According to PET-OMAD-S (machine-learned potential), Sc3Ni2Cu (space group P-3m1) has a volume of 16 Å³ per atom.

At the r2SCAN level, BaTi2O5 (space group C2/m) shows a volume of 13 Å³ per atom. Experiment gives it a volume of 12.68 Å³/atom (diffraction).

According to r2SCAN, brannerite-type ZnV2O6 (+1% [001] uniaxial strain) has a volume of 11 Å³ per atom. In the lab, unstrained ZnV2O6 (C2) shows a volume of 11.07 Å³/atom (diffraction).

According to r2SCAN, Ba2CaRu3O9 (space group R-3m) has a volume of 13 Å³ per atom.

According to r2SCAN, CrIr3 (space group Pm-3m) has a volume of 14 Å³ per atom.

According to PET-OMat-S (machine-learned potential), Pb2GeTe4 (space group P21/m) has a volume of 35 Å³ per atom.

According to revTPSS, HfTe (space group I41md) has a volume of 23 Å³ per atom.

At the MACE-MPA-0 (machine-learned potential) level, BaHfSb2O8 (space group C2/m) shows a volume of 18 Å³ per atom.

According to PET-OMat-S (machine-learned potential), MnCo5 (space group Cmmm) has a volume of 11 Å³ per atom.

At the PET-OMat-S (machine-learned potential) level, AgHg2InSe2S2 (space group Pc) shows a volume of 28 Å³ per atom.

At the WC level, LaZn3Al (space group I4mm) shows a volume of 19 Å³ per atom.

According to PBEsol, YGeTaO6 (space group P312) (-3% biaxial strain in the (0001) plane) has a volume of 12 Å³ per atom.

At the r2SCAN level, NaLiVF6 (space group P312) shows a volume of 11 Å³ per atom.

At the PET-MAD-S 1.6+D3(BJ) (machine-learned potential) level, CuC6F5 (space group Cmcm) shows a volume of 12 Å³ per atom.

At the PBEsol level, Ba2Ni3O8 (space group C2/m) shows a volume of 13 Å³ per atom.

According to LDA, Cd3Hg3Se5Te (space group P3m1) has a volume of 29 Å³ per atom.

At the r2SCAN+rVV10 level, ZnGeTe (space group P3m1) shows a volume of 22 Å³ per atom.

According to rVV10, C5H12S4 (space group I-4) has a volume of 11 Å³ per atom.

According to optPBE-vdW, Ca6Mg2CN (space group P4/mmm) (at a pressure of 1 GPa) has a volume of 26 Å³ per atom.

According to HSE06, K2PbCd2Te4 (space group C2/m) (-2% [100] uniaxial strain) has a volume of 36 Å³ per atom.

According to PBEsol, CuVO3 (space group Im-3) ((001)-plane biaxial strain: -2%) has a volume of 9 Å³ per atom.

According to PBEsol, BiVH6 (space group R-3) has a volume of 10 Å³ per atom.

According to r2SCAN, alpha-AgGaO2 has a volume of 12 Å³ per atom. Experimentally, AgGaO2 (Pna21) has a volume of 13.59 Å³/atom (293 K, diffraction).

At the rev-vdW-DF2 level, C18H12Br4 (space group P-1) (at a pressure of 8 GPa) shows a volume of 9 Å³ per atom.

According to PBEsol, CsRb2IrO4 (space group I-4m2) has a volume of 20 Å³ per atom.

According to LDA, ScOCl (space group C2/m) has a volume of 17 Å³ per atom.

At the HSE06 level, Hf2Ti4NiSb (space group Pm) ((100)-plane biaxial strain: +0.8%) shows a volume of 18 Å³ per atom.

According to PET-OMat-S (machine-learned potential), TaTiSi (space group P-62m) has a volume of 16 Å³ per atom.

At the r2SCAN+rVV10 level, PbSnO3 (space group R-3c) shows a volume of 13 Å³ per atom. When PbSnO3 (Fd-3m) is measured, the volume is 15.39 Å³/atom (diffraction).

According to PBEsol, Mg2HfZrRh2Ga2 (space group P-4m2) (ordered, space group P-4m2, 100% unlike pairs) has a volume of 17 Å³ per atom.

According to HSE06, La2Ru3CoGa4 (space group P-4m2) has a volume of 18 Å³ per atom.

According to optB86b-vdW, UPdSn (space group P63/mmc) has a volume of 20 Å³ per atom.